Within EAM (force field), cubic Mg$_2$Ni in Fm-3m, No. 225 is found to have a volume of 22.2 Å³ per atom. When Mg2Ni (P6222) is measured, the volume is 17.25 Å³/atom (diffraction).
tetradymite-type Sb$_2$SeTe$_2$ in R-3m, No. 166 (-3% biaxial strain in the (11-20) plane) was studied in PET-OMAD-S+D3(BJ) (machine-learned potential), where its volume equals 27.1 Å³ per atom. Experiment gives unstrained Sb2SeTe2 (R-3m) a volume of 30.32 Å³/atom (302 K, diffraction).